Calculated properties

GGA-PBEsol gives Li7Sn2 [Cmmm, #65] an atomic volume of 17.2 Å³/atom. When it is measured, the volume is 17.84 Å³/atom (diffraction).
PET-MAD-S 1.6 (machine-learned potential) predicts that EuGe2-type CaSi2 [P-3m1] has an atomic volume of 21.3 Å³/atom. In the lab, it shows a volume of 22.25 Å³/atom (diffraction).